Calculated properties

Within DFT-PBEsol, V6WFe (Amm2) is found to have a cell volume per atom of 12.8 Å³ per atom. Within rVV10, monoclinic IrSnTe4 (P2/m, No. 10) is found to have a cell volume per atom of 28.9 Å³ per atom. Within DFT-r2SCAN, tetragonal InAlB2As4 (I-42m, No. 121) is found to have a cell volume per atom of 19.2 Å³ per atom. Within DFT (LDA), LiCd2GaTe4 (I-4) is found to have a cell volume per atom of 30.6 Å³ per atom. arsenopyrite-type RhSb2 (-1.2% strain applied along the [100] axis) was studied in DFT-PBEsol, where its cell volume per atom equals 21.5 Å³ per atom. As measured, unstrained RhSb2 (P21/c) has a volume of 21.58 Å³/atom (diffraction). Within CHGNet 0.3.0 (machine-learned potential), cubic MoMnFeZn (F-43m, No. 216) is found to have a cell volume per atom of 12.9 Å³ per atom. GeO (P4/nmm) was studied in r2SCAN+rVV10, where its cell volume per atom equals 14.0 Å³ per atom. RbKZnS (F-43m) was studied in AM05, where its cell volume per atom equals 28.5 Å³ per atom. Within PET-OMat-S+D3(BJ) (machine-learned potential), CdZn5S6 (R3) (+3% uniaxial strain along [11-20]) is found to have a cell volume per atom of 20.6 Å³ per atom. Within HISS, full-Heusler MnCo2Ge (remark: doubtful) is found to have a cell volume per atom of 13.8 Å³ per atom. Within DFT-r2SCAN, orthorhombic InAl3As3Sb (Amm2, No. 38) is found to have a cell volume per atom of 25.8 Å³ per atom. Within DFT-PBEsol, rhombohedral La6UO12 (R-3, No. 148) (+1.5% biaxial strain parallel to (0001)) is found to have a cell volume per atom of 16.5 Å³ per atom. As measured, unstrained La6UO12 (R-3) has a volume of 16.62 Å³/atom (diffraction). lithium niobate-type MgTiO3 (+0.75% strain applied along the [1-100] axis) was studied in DFT-PBEsol, where its cell volume per atom equals 10.2 Å³ per atom. Experiment gives unstrained MgTiO3 (R-3) a volume of 10.26 Å³/atom (diffraction). zinc-blende ZnPo was studied in PBEsol+SOC, where its cell volume per atom equals 31.6 Å³ per atom. Experiment gives it a volume of 31.39 Å³/atom (diffraction). Within DFT-r2SCAN, tetragonal TaV2Ge2 (P4/mbm, No. 127) (+2% strain applied along the [100] axis) is found to have a cell volume per atom of 14.9 Å³ per atom. Within DFT-r2SCAN, Zr3O (R-3c) (+3% biaxial strain in the (11-20) plane) is found to have a cell volume per atom of 18.4 Å³ per atom. Measurements on unstrained Zr3O (R-3c) find a volume of 17.83 Å³/atom (diffraction). Within GFN1-xTB (tight binding), tetragonal Ti8GaC4 (I4/m, No. 87) is found to have a cell volume per atom of 12.8 Å³ per atom. NiAg2CuIn2 (P3m1) was studied in SevenNet-0 (machine-learned potential), where its cell volume per atom equals 17.0 Å³ per atom. Within Stillinger-Weber (force field), monoclinic Cd4HgS4Te (Cm, No. 8) is found to have a cell volume per atom of 26.5 Å³ per atom. tetragonal Ba2SrTlO (P4/mmm, No. 123) was studied in MACE-MPA-0 (machine-learned potential), where its cell volume per atom equals 32.4 Å³ per atom. Within DFT-r2SCAN, orthorhombic RuPtCu2Al2 (Fmm2, No. 42) is found to have a cell volume per atom of 13.9 Å³ per atom. Te (P3121) was studied in MS-B86bl, where its cell volume per atom equals 33.8 Å³ per atom. In experiments on it, the volume is 33.77 Å³/atom (diffraction). Within DFT-r2SCAN, NiSi2 (Fm-3m) is found to have a cell volume per atom of 13.0 Å³ per atom. Measurements on NiSi2 (Fm-3m) find a volume of 13.17 Å³/atom (diffraction). Within DFT-HSE06, monoclinic Cu3AgGa2Al2Te8 (C2, No. 5) (+1.6% biaxial strain parallel to (001)) is found to have a cell volume per atom of 29.2 Å³ per atom.